First-principles data

- YMg₃Zn₈ in R3m, rhombohedral: r2SCAN meta-GGA ε′(633 nm) -15, Im(ε) at 633 nm 29
- CsRbSnI4 in I4mm: r²SCAN+rVV10 ΔE(VB1–VB2) 1.61 eV
- NiTiO3 in P1: r²SCAN+U average volume per atom 10.1 Å³ per atom; vs observed: NiTiO3 (R-3): volume 10.11 Å³/atom (diffraction)
- La₂PtGa in P2₁/m, monoclinic: r2SCAN meta-GGA (remark: metallic, and in good metals electrons carry most of the heat) B/G 4.04, longitudinal wave speed c_L 3.20 km/s, transverse wave speed c_T 1.38 km/s, average speed of sound 1.56 km/s, Debye temperature T_D 155 K, κ_L,min 0.37 W/(m K)
- Hf₄GaAlC₂ in P6̄m2, hexagonal: r2SCAN meta-GGA modulus of rigidity (G) 113 GPa, Young's modulus E 269 GPa, lateral contraction ratio ν 0.20, density 10.6 g/cm3, bulk modulus B 147 GPa, universal anisotropy 0.02
- Ba3Pd2In in P21/c: r2SCAN meta-GGA average volume per atom 35.5 Å³ per atom
- LuRhPo in F4̄3m, cubic: r2SCAN meta-GGA mean net atomic charge of Lu from Bader analysis 1.62 e, mean net atomic charge of Rh from Bader analysis -1.20 e, mean net atomic charge of Po from Bader analysis -0.42 e
- Y2AtBr2 in C2/m: r²SCAN+rVV10 electron effective mass m* (in-plane) 1.8 mₑ, electron effective mass for density of states calculations 4.6 mₑ, N_C (300 K) 2.5e+20 per cm³, energy of the next conduction band above the lowest one 0.05 eV, effective mass of holes 10 mₑ, in-plane hole mass 8.1 mₑ
- K2Pt(CN)4 in Pccn: r2SCAN meta-GGA electric field gradient V_zz at K 0.78 ×10²¹ V/m², asymmetry parameter of the electric field gradient at K 0.82, unsigned quadrupole coupling constant (QCC) of K 1.13 MHz, highest pure quadrupole resonance frequency of potassium 0.626 MHz
- CsCoPuCl₆ in C2, monoclinic: r²SCAN+U minimum cobalt–chlorine bond distance d_min 2.47 Å, minimum plutonium–chlorine bond distance d_min 2.72 Å, minimum cesium–chlorine bond distance d_min 3.49 Å
- MgCdCr4Se8 in F-43m: HSE06 hybrid DFT theoretical band-gap energy 1.34 eV
- CoRh₆Pt₅ in Immm, orthorhombic: r2SCAN meta-GGA Drude plasma frequency 5.22 eV, Fermi velocity v_F (rms) 3.53 ×10⁵ m/s, figure of merit ρ_0λ 7.11 ×10⁻¹⁶ Ω m², ω_p,min 5.16 eV, ħω_p (max) 5.29 eV, ρλ product along the best axis 6.85 ×10⁻¹⁶ Ω m²
- Ba2C2At in C2/c: r²SCAN+rVV10 ε′(633 nm) 1.2, Im(ε) at 633 nm 2.6
- Mg4Rh3Au in R-3m: r2SCAN meta-GGA modulus of rigidity (G) 61.3 GPa, Young's modulus E 158 GPa, lateral contraction ratio ν 0.28, density 8.24 g/cm3, bulk modulus B 122 GPa, universal anisotropy 0.38
- Ca₂Ge in Pnma, orthorhombic: GW (G0W0@r²SCAN) theoretical minimum direct energy gap 0.95 eV, quasiparticle weight at the valence band maximum 0.73, QP weight at the CBM 0.74, theoretical band gap with SOC 0.95 eV, theoretical smallest direct gap including spin–orbit coupling (SOC) 0.95 eV
- RaAg₂SiS₄ in I222, orthorhombic: r²SCAN + spin-orbit coupling spin-splitting energy ΔE (VB) 0.00 meV, spin-splitting parameter α of the valence band 0.05 eV Å, conduction-band spin splitting Δ_c 0.00 meV